trigonal Cs$_2$NiTeO$_6$ in P-3m1, under an applied pressure of 8 GPa by HSE => volume 16 Å³ per atom
rhombohedral Ta$_2$In$_2$C in R-3m by r²SCAN => volume 17 Å³ per atom
orthorhombic MgSn$_2$ZnTe$_4$ in Pmm2 by r²SCAN => volume 36 Å³ per atom
monoclinic LaBiO$_4$ in C2/c, -0.5% uniaxial strain parallel to [010] by MACE-MPA-0 (machine-learned potential) => volume 15 Å³ per atom
orthorhombic Mg$_3$Be$_2$Se$_4$Te in Imm2 by PET-OMAD-S (machine-learned potential) => volume 23 Å³ per atom
MgCo3V4O12 in Im-3 by PET-OMat-S (machine-learned potential) => volume 10 Å³ per atom
orthorhombic HgZn$_3$Se$_2$Te$_2$ in Pmm2 by GGA-PBEsol => volume 27 Å³ per atom
orthorhombic Co$_2$Ag$_3$Ru$_3$ in Amm2 by GGA-PBEsol => volume 14 Å³ per atom
monoclinic ordered GaSe$_{0.5}$S$_{0.5}$ in P2$_1$/m by r2SCAN+D3(BJ) => volume 23 Å³ per atom
trigonal TaSn$_3$SSe$_7$ in P3m1, (0001) in-plane biaxial strain of -0.5% by r2SCAN+D3(BJ) => volume 25 Å³ per atom
orthorhombic PbSn$_2$HgS$_4$ in Cmmm by r²SCAN => volume 24 Å³ per atom
tetragonal SrMgCr$_2$O$_8$ in I-4m2 by PET-OMAD-S (machine-learned potential) => volume 13 Å³ per atom
tetragonal TaW$_5$Mo$_4$ in P4/mmm, (001) in-plane biaxial strain of +3% by GGA-PBEsol => volume 16 Å³ per atom
cubic TaTcIrAl in F-43m by MS1 => volume 15 Å³ per atom
trigonal Sc$_3$TeS$_2$ in P-3m1, under an applied pressure of 3 GPa by r2SCAN+D3(BJ) => volume 21 Å³ per atom
monoclinic ordered Rb$_{0.5}$Li$_{1.5}$S in C2/m, (100) in-plane biaxial strain of +0.75% by HSE => volume 21 Å³ per atom
orthorhombic BaCu$_4$Se$_3$ in Cmcm by MACE-MPA-0 (machine-learned potential) => volume 21 Å³ per atom
tetragonal CrPd$_2$Ag in P4/mmm, under an applied pressure of 8 GPa by rVV10 => volume 15 Å³ per atom
Hf6CrOsRu4 in Immm by HSE (remark: doubtful) => volume 17 Å³ per atom
tetragonal CSe$_2$ in P4$_2$/mnm by MACE-MPA-0+D3(BJ) (machine-learned potential) => volume 29 Å³ per atom
hexagonal MgAuP in P6$_3$/mmc by TM => volume 18 Å³ per atom
hexagonal CoNiSi in P6$_3$/mmc by SevenNet-l3i5 (machine-learned potential) => volume 11 Å³ per atom
GaBiS in C2/m, +0.5% biaxial strain in the (100) plane by HSE06+D3 => volume 28 Å³ per atom
Cd₂Pb₄TeSSe₄ in C2, -1.6% biaxial strain in the (100) plane by PET-OMAD-S (machine-learned potential) => volume 26 Å³ per atom
monoclinic IrPt$_2$PdSi$_4$ in Pm, -0.8% uniaxial strain parallel to [001] by PET-OMAD-S (machine-learned potential) => volume 15 Å³ per atom
Ti6O in P-31c, +3.6% biaxial strain in the (10-10) plane by r²SCAN => volume 16 Å³ per atom [experiment: unstrained Ti6O (P-31c): volume 15.49 Å³/atom (diffraction)]
51R-SiC in R3m, +1.2% uniaxial strain parallel to [0001] by Tersoff (force field) => volume 10 Å³ per atom [experiment: unstrained SiC (51-layer polytype, R3m): volume 10.34 Å³/atom (diffraction)]
trigonal MgCu$_5$S$_5$Se in P3m1 by GGA-PBEsol => volume 18 Å³ per atom
orthorhombic PbS$_2$ in Pnma by r²SCAN => volume 27 Å³ per atom
hexagonal Y$_3$Zn$_2$In$_3$ in P-62m by GGA-PBEsol => volume 23 Å³ per atom
orthorhombic CaCuO$_2$ in Cmmm, (010) in-plane biaxial strain of -3% by HSE => volume 11 Å³ per atom
Ag in Pm-3n by GGA-PBEsol => volume 17 Å³ per atom [experiment: Ag (Fm-3m): volume 17.06 Å³/atom (diffraction)]